HISS predicts that a (110) surface slab of Cs2Ga2As2O (film thickness ~8 Å, plane indexed on the ordered lattice, Tl replacing the outermost Cs atoms) has an E_vac − E_CBM of 2.90 eV.
BEEF-vdW predicts that ZrTi2Nb3Ni9 (P1) has a near-Fermi-level density of states (DOS, window half-width ≈ 0.4 eV) of 0.965 states/eV per atom.
DFT (LDA) predicts that the (100) face of Nb2Pd (I4/mcm) (6.3 Å thin film) has a near-Fermi-level density of states (DOS, window half-width ≈ 0.2 eV) of 1.229 states/eV per atom.
r2SCAN+SOC predicts that YPdSn (P-62m) has a near-Fermi-level density of states (DOS, window half-width ≈ 0.4 eV) of 0.369 states/eV per atom.
r2SCAN+rVV10 predicts that the (11-20) face of NiCuAl2 (R3m) (4.1 Å thin film) has a near-Fermi-level density of states (DOS, window half-width ≈ 0.2 eV) of 0.670 states/eV per atom.
PBEsol+DMFT predicts that VCrFe (P4/nmm) has a maximum dynamically screened moment of a d shell in the paramagnetic state of 0.872 μB, an instantaneous d-shell moment (maximum over sites) of 1.923 μB and a mass enhancement m*/m of 2.114.
DFT (LDA) gives MgScGaSe4 (P222) a formation energy from the elements of -1.01 eV per atom.
hybrid DFT (HSE06) gives La2Au (Pnma) a near-Fermi-level density of states (DOS, window half-width ≈ 0.4 eV) of 0.742 states/eV per atom.
r2SCAN+D3(BJ) predicts that Li2H6SO3 (Amm2) has a formation energy from the elements of -1.18 eV per atom.
sX-LDA gives the (11-20) surface of PbCd2STe2 (P3m1) (4.7 Å film) an E_vac − E_CBM of 3.33 eV.
SevenNet-0 (machine-learned potential) gives the (100) face of BaSF (C2/m) (11.7 Å thin film) a surface energy per unit area of 0.45 J/m^2.
hybrid DFT (HSE06) gives a neutral Br-site vacancy in Rb4MnBr6 (R-3c) (simulation box of 44 atoms) a computed maximum bandgap in the neighbourhood of the Fermi energy of 3.319 eV, a computed energy separation between the highest filled and lowest empty states of 0.619 eV, a total spin moment ms of the cell of 19 μB and a highest spin magnetic moment among all atomic sites of 4.690 μB.
HISS gives LaPdGeN (P4/nmm) a near-Fermi-level density of states (DOS, window half-width ≈ 0.2 eV) of 0.306 states/eV per atom.
HISS gives a neutral Ti-site vacancy (site 2 of 2) in TiWN2 (P3m1) (simulation box of 32 atoms) a near-Fermi-level density of states (DOS, window half-width ≈ 0.4 eV) of 0.335 states/eV per atom.
hybrid DFT (HSE06) gives the (11-20) face of SrScPt2Ga2 (P-3m1) (8.8 Å thin film) a work function Φ of 3.58 eV.
rev-vdW-DF2 gives an ultrathin sheet of W2S3Te (P2/m) (1 monolayer) a computed minimum direct band gap of 1.609 eV.
DFT (r2SCAN) predicts that YScAs (P4/nmm) has a formation energy from the elements of -1.21 eV per atom.
Measurements on MgSnN2 (alloy, Fm-3m) find a band gap of 2.3 eV. hybrid DFT (HSE06) predicts that magnesium tin nitride (I-42d) has a computed minimum direct band gap of 2.252 eV.
N12-SX gives the (010) face of Sr2HfTe4 (Pbam) (13.1 Å thin film) an IP of 4.67 eV.
DFT-PBEsol gives the (110) face of TiRhCoSn (F-43m) (6.5 Å thin film) (remark: not the ground state) a mean distance to the closest neighbouring atom of 2.528 angstrom, a distance between the top and bottom atomic planes of the slab of 4.863 angstrom and a smallest interatomic separation of 2.436 angstrom.
DFT (r2SCAN) predicts that W replacing Hf in HfNi2ZnAl4 (I4/mmm) (sublattice concentration 1/4) has an a of 3.948 angstrom, a unit-cell edge length c of 14.25 angstrom, an average distance from the dopant site to its 12 nearest neighbors of 2.804 angstrom and a ΔV/V (per-atom volumes) of -2.208 %.
optB88-vdW predicts that Mg replacing As in famatinite-type Cu3AsSe4 (sublattice concentration 1/4) (remark: doubtful: it includes the strain energy of another functional's geometry) has a substitution energy E_sub of -2.19 eV.
PET-OMAD-S+D3(BJ) (machine-learned potential) gives the (010) face of alpha-rubidium telluride (11.0 Å thin film) a surface energy per unit area of 0.40 J/m^2.
DFT (r2SCAN) gives the (001) face of Ni4Al (Imma) (11.9 Å thin film) a mean distance to the closest neighbouring atom of 2.355 angstrom, a distance between the top and bottom atomic planes of the slab of 10.58 angstrom and a smallest interatomic separation of 2.277 angstrom.
TASK predicts that Al2Se5 (C2/m) has an effective mass of electrons of 0.41 m₀.
OFR2 predicts that the (11-20) face of Na2ZrTeO6 (R-3) (5.5 Å thin film) has a computed band gap of 2.62 eV.
DFT-PBEsol predicts that Pb8S2TeSe5 (I4/mmm) has an atomic volume of 28.5 Å^3/atom.
hybrid DFT (HSE06) gives N replacing S (site 3 of 4) in Ca2GeS4 (P2_1) (sublattice concentration 1/16) an a of 6.561 angstrom, a unit cell dimension b of 6.815 angstrom, a unit-cell edge length c of 7.704 angstrom, a mean distance between the dopant and the closest atom of 1.825 angstrom and a ΔV/V (per-atom volumes) of 1.008 %.
DD-RSH-CAM gives Cl substituting for S in CuBSSe (Cc) (1 in 10) a computed maximum bandgap in the neighbourhood of the Fermi energy of 1.220 eV, a computed energy separation between the highest filled and lowest empty states of 1.187 eV, a total spin moment ms of the cell of 1 μB and a highest spin magnetic moment among all atomic sites of 0.243 μB.
DFT-PBEsol gives Cd2AlIn3O8 (R-3m) a computed band gap of 1.18 eV.
DFT-PBEsol gives the (11-20) surface of LaNiO3 (R-3c) (5.4 Å film) a near-Fermi-level density of states (DOS, window half-width ≈ 0.2 eV) of 0.348 states/eV per atom, a spin polarization near the Fermi level of -20.97 % and a highest spin magnetic moment among all atomic sites of 0.700 μB.
DFT-PBEsol gives the (100) face of Co3Ni (I4/mmm) (3.5 Å thin film) a near-Fermi-level density of states (DOS, window half-width ≈ 0.2 eV) of 1.224 states/eV per atom and a highest spin magnetic moment among all atomic sites of 1.854 μB.